MACE-MPA-0 (machine-learned potential) run on Bi₂Te₃ (space group R-3m), at 2 GPa finished: mean atomic volume = 32.3 Å³ per atom; vs measured: Bi2Te3 (R-3m) at ambient pressure: volume 33.95 Å³/atom (diffraction)
PET-OMat-S (machine-learned potential) run on Nb₄Co₃ (space group P6/mmm) finished: mean atomic volume = 14.8 Å³ per atom